DFT results

We ran hybrid DFT (HSE06) on TiMoIr3Co3 (space group P-4m2) and found that its V/N is 12.7 A^3/atom.

We ran r²SCAN+rVV10 on the niobium molybdenum nitride NbMoN (space group P4/nmm, No. 129) (-2% isotropic strain within the (001) plane) and found that its V/N is 12.0 A^3/atom.

We ran DFT (r2SCAN) on Cs5AuCl4 (space group I4/mmm) and found that its V/N is 43.9 A^3/atom.

When B$_5$N$_2$PAs$_2$ (space group Cm, No. 8) is calculated with DFT (PBEsol), the V/N is 9.9 A^3/atom.

We ran MACE-MPA-0 (machine-learned potential) on Ti5Co (space group Cmmm) and found that its V/N is 15.5 A^3/atom.

When NaSc2BiO6 (space group #146) (under an applied pressure of 4 GPa) is calculated with DFT (r2SCAN), the V/N is 12.4 A^3/atom.

When HgGeO3 (space group R-3c) is calculated with DFT (r2SCAN), the V/N is 10.7 A^3/atom.

We ran vdW-DF-C09 on MgRh2Ga (space group Fm-3m) and found that its V/N is 14.0 A^3/atom.

When Ta$_2$NbAsP$_2$ (space group Amm2, No. 38) (uniaxially strained by -1% along [001]) is calculated with rev-vdW-DF2, the V/N is 16.4 A^3/atom.

We ran MACE-MPA-0 (machine-learned potential) on Sc$_2$Mn$_2$Al intermetallic (space group Immm, No. 71) and found that its V/N is 16.8 A^3/atom.

When B11 TiAg is calculated with r²SCAN+D3(BJ)-ATM, the V/N is 16.9 A^3/atom. As measured, TiAg (P4/mmm) has a volume of 17.17 Å³/atom (diffraction).

We ran PET-MAD-S 1.6 (machine-learned potential) on the hafnium gallium aluminum nitride Hf$_4$GaAlN$_2$ (space group P$\bar{6}$m2, No. 187) and found that its V/N is 15.6 A^3/atom.

We ran HSE12s+SOC on BaSrAu$_2$ intermetallic (space group P4/mmm, No. 123) and found that its V/N is 30.2 A^3/atom.

We ran DFT (PBEsol) on In2Sn2IBr5 (space group Cm) and found that its V/N is 34.9 A^3/atom.

When Ni$_2$AuAl intermetallic (space group P4/mmm, No. 123) is calculated with hybrid DFT (HSE06), the V/N is 12.7 A^3/atom.

We ran PET-MAD-S 1.6 (machine-learned potential) on the strontium iridium arsenide SrIr$_2$As$_2$ (space group I4/mmm, No. 139) and found that its V/N is 20.2 A^3/atom.

When the hafnium zirconium oxide HfZrO$_4$ (space group P$\bar{4}$m2, No. 115) is calculated with DFT (r2SCAN), the V/N is 11.1 A^3/atom.

When Y$_4$AsP$_2$Te (space group Cmmm, No. 65) is calculated with MACE-MPA-0 (machine-learned potential), the V/N is 24.9 A^3/atom.

When SrIr2B2 (space group Fddd) is calculated with rMS-RPBEl, the V/N is 15.4 A^3/atom. As measured, it has a volume of 15.19 Å³/atom (diffraction).

When the barium strontium silver phosphide BaSrAg$_2$P$_2$ (space group P$\bar{3}$m1, No. 164) (-2.4% isotropic strain within the (0001) plane) is calculated with PBEsol+SOC, the V/N is 23.1 A^3/atom.

When the tantalum arsenide TaAs$_2$ (space group P6$_4$22, No. 181) is calculated with PET-MAD-S 1.6 (machine-learned potential), the V/N is 16.7 A^3/atom.

When MgZn4S3Te2 (space group Cm) is calculated with SevenNet-0 (machine-learned potential), the V/N is 24.3 A^3/atom.

We ran DFT (PBEsol) on Nb2WCN2 (space group Pm) and found that its V/N is 10.6 A^3/atom.

We ran BEEF-vdW on MgSnSe2 (space group P3m1) and found that its V/N is 29.4 A^3/atom.

We ran PBEsol+D3 on the cesium gold hydride Cs$_2$AuH$_5$ (space group I4mm, No. 107) and found that its V/N is 21.2 A^3/atom.

We ran PET-MAD-S 1.6 (machine-learned potential) on Ag$_2$HgSnS$_3$Te (space group Cm, No. 8) and found that its V/N is 26.5 A^3/atom.

When Li3BN2 (space group P42/mnm) (at 5 GPa) is calculated with hybrid DFT (HSE06), the V/N is 8.7 A^3/atom. In the lab, Li3BN2 (P42/mnm) at ambient pressure shows a volume of 9.45 Å³/atom (diffraction).

When Y$_2$PtAu intermetallic (space group Amm2, No. 38) is calculated with DFT (r2SCAN), the V/N is 22.9 A^3/atom.

When the yttrium nickel mercury silicide YNiHgSi$_2$ (space group I$\bar{4}$m2, No. 119) is calculated with DFT (PBEsol), the V/N is 16.9 A^3/atom.

We ran SevenNet-l3i5 (machine-learned potential) on ilmenite ZnSnO$_3$ (+3% isotropic strain within the (0001) plane) and found that its V/N is 12.3 A^3/atom.

We ran DFT (PBEsol) on Ta$_6$Zn$_2$AlIn$_3$ intermetallic (space group I4mm, No. 107) and found that its V/N is 17.4 A^3/atom.

We ran DFT (r2SCAN) on the cobalt silicide Co$_5$Si (space group P2/m, No. 10) and found that its V/N is 10.9 A^3/atom.